## Au3InSb2 (space group I4/mmm), (100) surface, 7.9 Å film
N12-SX results
calculated bandgap energy: 0.0 eV

## orthorhombic Ag2CaGeF8 (space group Cmmm, no. 65)
HISS results
calculated bandgap energy: 4.8 eV

## rhombohedral Sn4CuCo2 (10-11) surface (space group R-3m, no. 166), film thickness 3.5 Å
HSE06 results
calculated bandgap energy: 0.0 eV

## rhombohedral Hf2MgC (11-20) surface (space group R-3m, no. 166), film thickness 4.9 Å
r2SCAN results
calculated bandgap energy: 0.0 eV

## ZrAg2In (space group Fm-3m), (110) surface, 4.7 Å film
HISS results
calculated bandgap energy: 0.0 eV

## monoclinic In2Ag2GeO6 (space group C2/m, no. 12)
HSE06 results
calculated bandgap energy: 1.9 eV

## cubic GaRuMnTa (110) surface (space group F-43m, no. 216), film thickness 8.5 Å
r2SCAN results
calculated bandgap energy: 0.0 eV

## tetragonal Pt4Si (100) surface (space group P4/nmm, no. 129), film thickness 3.9 Å
HSE06 results
calculated bandgap energy: 0.0 eV

## orthorhombic Ga2BN3 (space group Amm2, no. 38)
DD-r²SCANH results
calculated bandgap energy: 4.2 eV

## orthorhombic AuCaSrN (space group Cmcm, no. 63)
PBEsol+D3(BJ) results
calculated bandgap energy: 0.0 eV

## Ti3Sb (space group I4/mcm), (101) surface, 11.6 Å film
LDA results
calculated bandgap energy: 0.0 eV
experiment: bulk Ti3Sb (A15, Pm-3n): band gap 0 eV (a metal, no gap)

## Ga2ZnPt2, (100) film, thickness t ≈ 14 Å (ordered-cell indices)
HISS results
calculated bandgap energy: 0.0 eV

## SrZnO2 (space group R-3m), (11-20) surface, 3.8 Å film
HSE06 results
calculated bandgap energy: 4.4 eV
experiment: SrZnO2 (Pnma): band gap 3.95 eV (nanostructure, optical absorption edge)

## AuSrP, (100) film, approximately 8 Å thick, indexed in the ordered unit cell, with Ag on the outermost Au sites
HSE06 results
calculated bandgap energy: 0.0 eV

## Al2CoIr, (110) film, ~10 Å thick, outermost Al replaced by Si
PBEsol results
calculated bandgap energy: 0.0 eV

## orthorhombic ordered CoNiGe0.5Si1.5 (110) surface (space group Fmm2, no. 42), film thickness 6.6 Å
r2SCAN results
calculated bandgap energy: 0.0 eV